First-principles data

| Formula | Symmetry | System | experiment | Functional | Remark | Result |
|---|---|---|---|---|---|---|
| BiLi<sub>5</sub>O<sub>5</sub> | #12 | - | - | DFT-r2SCAN | without LO-TO splitting | ω<sub>max</sub>(Γ) 647 cm⁻¹ |
| SrMn3(PO4)3 | Imma | at 600 K | - | r2SCAN+U | - | cubic-to-harmonic force ratio in percent at classical thermal displacements 20; 4ph percentage of the scattering rate of heat-carrying modes 13; percentage contribution of tunneling to thermal conductivity 28 |
| AgP<sub>3</sub>S<sub>6</sub> | #13 | - | - | DFT-HSE06 | - | ε<sub>∞</sub> 6.41; refractive index n 2.53; birefringence magnitude 0.780; sub-bandgap reflectance 0.188; α<sub>el</sub> 33.2 Å³ per formula unit |
| LaO<sub>2</sub>SeY | #11 | at 300 K | - | DFT-r2SCAN | - | median v<sub>g</sub> of heat-carrying phonons along the direction of lowest κ 1.9 km/s; κ-weighted median phonon lifetime for transport along the least conductive direction 19 ps |
| Mg3HgSe4 | P-43m | holes | - | r2SCAN with spin–orbit coupling | - | peak relaxation-time-normalized power factor at 300 K with S at least 100 μV K⁻¹ in absolute value 11 ×10¹⁰ W/(m K² s) |
| InNi<sub>2</sub>Pr<sub>2</sub> | #127 | - | - | DFT-r2SCAN | - | a-axis plasma energy 3.3 eV; plasma frequency ω<sub>p</sub> along c 4.2 eV |
| chalcopyrite CuGaS<sub>2</sub> | - | - | linear thermal expansion coefficient 8.83 10⁻⁶/K (295 K, quoted from Yamamoto et al. 1979), linear thermal expansion coefficient 6.9 10⁻⁶/K (tetragonal, along c) | DFT-r2SCAN | - | axial thermal expansivity (1/a)(da/dT) at 300 K 10.6 10⁻⁶/K; b-axis CTE at 300 K 10.6 10⁻⁶/K; α<sub>c</sub>(300 K) 6.9 10⁻⁶/K |
| C<sub>3</sub>Ca<sub>3</sub>Se | #187 | conduction-band electrons | - | r2SCAN with spin–orbit coupling | - | absolute Seebeck coefficient S(T = 600 K) at doping level N = 1e+18 cm⁻³ -747 μV K⁻¹; absolute Seebeck coefficient S(T = 600 K) at doping level N = 1e+19 cm⁻³ -549 μV K⁻¹; absolute Seebeck coefficient S(T = 600 K) at doping level N = 1e+20 cm⁻³ -351 μV K⁻¹; absolute Seebeck coefficient S(T = 600 K) at doping level N = 1e+21 cm⁻³ -156 μV K⁻¹ |
| La2SiO5 | C2/c | electrons | - | HSE06 with spin–orbit coupling | - | absolute Seebeck coefficient S(T = 600 K) at doping level N = 1e+18 cm⁻³ -540 μV K⁻¹; absolute Seebeck coefficient S(T = 600 K) at doping level N = 1e+19 cm⁻³ -343 μV K⁻¹; absolute Seebeck coefficient S(T = 600 K) at doping level N = 1e+20 cm⁻³ -159 μV K⁻¹; absolute Seebeck coefficient S(T = 600 K) at doping level N = 1e+21 cm⁻³ -5 μV K⁻¹ |
| GeN<sub>2</sub>Ti<sub>3</sub> | #194 | - | - | DFT-r2SCAN | - | highest phonon energy ħω_max 72 meV |
| MgO<sub>10</sub>P<sub>2</sub>Ti<sub>2</sub> | #14 | p-type transport | - | r2SCAN with spin–orbit coupling | - | absolute Seebeck coefficient S(T = 900 K) at doping level N = 1e+18 cm⁻³ 824 μV K⁻¹; absolute Seebeck coefficient S(T = 900 K) at doping level N = 1e+19 cm⁻³ 626 μV K⁻¹; absolute Seebeck coefficient S(T = 900 K) at doping level N = 1e+20 cm⁻³ 428 μV K⁻¹; absolute Seebeck coefficient S(T = 900 K) at doping level N = 1e+21 cm⁻³ 228 μV K⁻¹ |
| CoTaTe<sub>2</sub> | #156 | conduction-band electrons | - | r2SCAN with spin–orbit coupling | The undoped crystal's own electrons and holes change the coefficient by 10 μV/K or more up to 10¹⁹ per cm³ at 600 K and up to 10²⁰ at 900 K, and the second set's often at heavier doping and lower temperature too. Those values, of which some even have their sign reversed, hang on the gap, and on giving electrons and holes the same relaxation time. r2SCAN usually makes a gap too narrow. HSE06 gives these bands a gap of 0.70 eV | absolute Seebeck coefficient S(T = 300 K) at doping level N = 1e+18 cm⁻³ -605 μV K⁻¹; absolute Seebeck coefficient S(T = 300 K) at doping level N = 1e+19 cm⁻³ -410 μV K⁻¹; absolute Seebeck coefficient S(T = 300 K) at doping level N = 1e+20 cm⁻³ -227 μV K⁻¹; absolute Seebeck coefficient S(T = 300 K) at doping level N = 1e+21 cm⁻³ -116 μV K⁻¹ |
| Mn2Te3O8 | C2/c | - | - | r2SCAN+U | - | gravimetric heat capacity at constant volume (298 K) 0.413 J/g·K |
| Mg<sub>2</sub>N<sub>3</sub>Ta | #15 | at 600 K | - | DFT-r2SCAN | - | median speed of heat-carrying phonons along the highest-κ direction 3.2 km/s; median τ of heat-carrying phonons along the κ<sub>max</sub> direction 18 ps |
| β-AgO<sub>3</sub>V | #8 | - | - | DFT-r2SCAN | - | wavenumber of the most intense Raman band 894 cm⁻¹; percent area of the most intense Raman band 21; scattering efficiency of the most intense Raman band 3700 ×10⁻⁹ per cm per sr; summed Raman efficiency ΣS_i (all peaks) 18000 ×10⁻⁹ per cm per sr; directionally averaged high-frequency permittivity 6.15 |
| Ca<sub>3</sub>F<sub>3</sub>S | #148 | - | - | DFT-r2SCAN | - | largest phonon frequency in the Brillouin zone 414 cm⁻¹; highest long-wavelength LO phonon frequency ω<sub>LO</sub> 409 cm⁻¹; average phonon wavenumber 223 cm⁻¹; Θ<sub>D</sub> from the first moment of the phonon DOS 427 K; maximum phonon gap width Δω<sub>max</sub> 0 cm⁻¹; ZPVE 41.4 meV atom⁻¹ |
| BiCaO<sub>6</sub>Ru | #163 | - | - | r2SCAN and HSE06 | - | ε<sub>∞</sub> 5.79; ionic contribution to the dielectric constant 11.1; refractive index n 2.41; birefringence magnitude 0.752; sub-bandgap reflectance 0.170; α<sub>el</sub> 18.1 Å³ per formula unit |
| Br<sub>6</sub>Cs<sub>2</sub>InTl | #225 | - | - | r2SCAN+rVV10 | has imaginary modes | softest phonon mode frequency (negative if unstable) -24 cm⁻¹; largest phonon frequency in the Brillouin zone 207 cm⁻¹; highest long-wavelength LO phonon frequency ω<sub>LO</sub> 205 cm⁻¹ |
| O<sub>3</sub>Rh<sub>2</sub>(II) | - | - | - | DFT-r2SCAN | - | electron Fröhlich parameter α<sub>e</sub> 0.161; binding energy of the electron polaron 8.4 meV; electron effective mass including polaronic renormalisation 1.3 mₑ; hole polaron coupling constant (Froehlich alpha) 0.222; E<sub>bind</sub> of the hole polaron 11 meV; polaron effective mass m<sub>p</sub>* (holes) 2.5 mₑ |
| S<sub>2</sub>Se<sub>2</sub>SiSr<sub>2</sub> | #11 | - | - | r2SCAN+rVV10 | - | average self-force constant of Sr 64 N/m; average self-force constant of Si 291 N/m; average self-force constant of Se 102 N/m; average self-force constant of S 144 N/m |
| C6H8AgIN2 | P-1 | holes | - | r2SCAN with spin–orbit coupling | - | absolute Seebeck coefficient S(T = 900 K) at doping level N = 1e+18 cm⁻³ 676 μV K⁻¹; absolute Seebeck coefficient S(T = 900 K) at doping level N = 1e+19 cm⁻³ 477 μV K⁻¹; absolute Seebeck coefficient S(T = 900 K) at doping level N = 1e+20 cm⁻³ 277 μV K⁻¹; absolute Seebeck coefficient S(T = 900 K) at doping level N = 1e+21 cm⁻³ 68 μV K⁻¹ |
| KP<sub>2</sub>S<sub>6</sub>Sm | #4 | at 300 K | - | DFT-r2SCAN | - | lattice contribution to the thermal conductivity along a within one grain of size 100 nm 0.98 W/m-K; κ<sub>L</sub> along b in a single 100 nm grain 0.98 W/m-K; c-axis lattice thermal conductivity of a single 100 nm grain 0.42 W/m-K |
| MgGaAlO4 | P4122 | - | - | DFT-r2SCAN | - | band center of the strongest IR absorption 464 cm⁻¹; integrated intensity of the strongest infrared absorption band 1160 km/mol; total infrared intensity 4796 km/mol; ω<sub>LO</sub>,max 808 cm⁻¹ |
| MgNi<sub>4</sub>O<sub>8</sub> | #166 | at 600 K | - | r2SCAN+U | - | lattice contribution to the thermal conductivity along a within one grain of size 100 nm 12 W/m-K; κ<sub>L</sub> along b in a single 100 nm grain 12 W/m-K; c-axis lattice thermal conductivity of a single 100 nm grain 4.0 W/m-K |